Computed values

| formula | space group | system | experimental value | functional | remark | result |
|---|---|---|---|---|---|---|
| K2UF6 | P-62m | - | - | r²SCAN | - | Hill-averaged shear modulus G_H 23.69 GPa; Young's modulus E in the Hill approximation 61.78 GPa; second-order elastic constant C11 79.35 GPa; second-order elastic constant C12 39.03 GPa; second-order elastic constant C13 25.95 GPa; second-order elastic constant C33 139.0 GPa |
| Pd7Al3 | C2/m | -0.8% biaxial strain in the (010) plane | - | vdW-DF-cx | - | N(E) within ~0.2 eV of E_F 0.297 states/eV per atom |
| Ti3TaCo4 | P4/mmm | - | - | SevenNet-l3i5 (machine-learned potential) | - | second-order elastic constant C44 19.03 GPa; Voigt-Reuss-Hill Poisson ratio ν_VRH 0.442; longitudinal acoustic velocity (polycrystalline average) 4.833 km s⁻¹; transverse sound velocity v_t of the polycrystalline aggregate 1.564 km s⁻¹; θ_D from elastic constants 223.1 K |
| LiZr4In | Cmmm | - | - | HSE12s+SOC | - | atomic volume 22.4 Å³/atom |
| Mo3Al4 | I4/mmm | - | - | AM05 | - | N(E) within ~0.2 eV of E_F 0.699 states/eV per atom |
| HfTiS4 | C2/m | - | - | rev-vdW-DF2 | - | atomic volume 20.4 Å³/atom |
| C18H10S4 | P-1 | - | - | SCC-DFTB+LJ (tight binding) | doubtful | effective mass of electrons 1.81 m₀ |
| Yb2CN2O2 | P-3m1 | - | - | r²SCAN | - | atomic volume 13.0 Å³/atom |
| double perovskite Ba2LuRuO6 | - | - | volume = 14.15 Å³/atom (diffraction) | optPBE-vdW | - | atomic volume 14.6 Å³/atom |
| CsCu2P | I41/amd | at 0.5 GPa | - | PBEsol | - | atomic volume 29.0 Å³/atom |
| BaBiSe2F | P4/nmm | under uniaxial strain of +1.5% in the [110] direction, other dimensions fixed | - | AM05 | - | calculated direct gap E_g,dir 0.688 eV |
| Ni3Te4 | R-3m | at 5 GPa | - | PBEsol+DMFT | - | calculated band gap 0.00 eV |
| InMoIr2 | P4/mmm | - | - | PET-MAD-S 1.6 (machine-learned potential) | - | bulk modulus B_0 208 GPa |
| Cu3SbS4 | P-43m | -2% biaxial strain in the (110) plane | unstrained Cu3SbS4 (I-42m): volume = 19.55 Å³/atom (diffraction) | PBEsol | - | atomic volume 18.7 Å³/atom |
| Ag2POF5 | Imm2 | on the lattice of Ag2AsOF5 | - | HSE06 | - | calculated direct gap E_g,dir 3.719 eV |
| HfTiTe4 | Imma | - | - | r2SCAN+D3(BJ) | - | crystallographic density D_x 6.951 g/cm^3; average nearest-neighbor distance 2.805 Å; a 7.867 Å; length of lattice vector b 7.996 Å; unit-cell parameter c 11.19 Å; shortest Ti–X distance (X any atom) 2.791 Å |